Calculated properties

| crystal | symmetry | experimental value | theory | remark | result |
|---|---|---|---|---|---|
| TiTa2B6 | P6/mmm | - | PBE | - | magnetic moment per atom 0.00 μB per atom |
| bismuth orthoborate | #145 | BiBO3 (P21/c): volume 13.07 Å³/atom (diffraction) | r2SCAN+rVV10 | - | volume 12.5 Å³/atom |
| NiMnO(AsO4) | #15 | - | r2SCAN+U | - | max. atomic moment 3.42 μ_B; magnetization 0.25 T; energy of the lowest non-ferromagnetic order relative to the ferromagnetic state -8.4 meV per magnetic atom |
| ScPd2Tl | Fm-3m | - | r2SCAN | - | volume 17.9 Å³/atom |
| TiTaP | #62 | - | PBE | - | ΔHf -0.93 eV atom⁻¹ |
| CsOsWO6 | Imma | - | r2SCAN+U | - | magnetic moment per atom 0.00 μB per atom |
| Bi2Nb3Te5 | #217 | - | r2SCAN+rVV10 | - | ΔHf -0.42 eV atom⁻¹ |
| SiAs2O5 | P21212 | - | PBE | - | volume 20.2 Å³/atom |
| LiCr2As3 | P63/mcm | - | PBE | - | max. atomic moment 2.17 μ_B; magnetization 0.49 T; abs((N_↑ − N_↓)/(N_↑ + N_↓)) at EF 59 %; energy of the lowest non-ferromagnetic order relative to the ferromagnetic state 40 meV per magnetic atom |
| nickel(III) fluoride | #148 | - | PBE+U | - | max. atomic moment 1.72 μ_B; magnetization 0.25 T; energy of the lowest non-ferromagnetic order relative to the ferromagnetic state 207 meV per magnetic atom |
| YScSe3 | #194 | - | r2SCAN+rVV10 | - | volume 27.7 Å³/atom |
| Mn4Fe5Co6Si5 | #82 | - | r2SCAN | - | max. atomic moment 2.85 μ_B; magnetization 1.19 T; abs((N_↑ − N_↓)/(N_↑ + N_↓)) at EF 97 %; energy of the lowest non-ferromagnetic order relative to the ferromagnetic state 51 meV per magnetic atom |
| KTiS2 | R-3m | - | r2SCAN+rVV10 | the magnetic order is undecided | max. atomic moment 0.77 μ_B; magnetization 0.00 T; abs((N_↑ − N_↓)/(N_↑ + N_↓)) at EF 0.0 %; energy of the lowest non-ferromagnetic order relative to the ferromagnetic state -1.5 meV per magnetic atom |
| NbVF6 | #139 | - | r2SCAN+U+rVV10 | - | max. atomic moment 2.17 μ_B; magnetization 0.00 T; energy of the lowest non-ferromagnetic order relative to the ferromagnetic state -30 meV per magnetic atom |
| La3Al | #63 | - | r2SCAN | - | magnetic moment per atom 0.00 μB per atom |
| GdNiCu2 | #166 | - | PBE | - | bulk elastic modulus 105 GPa |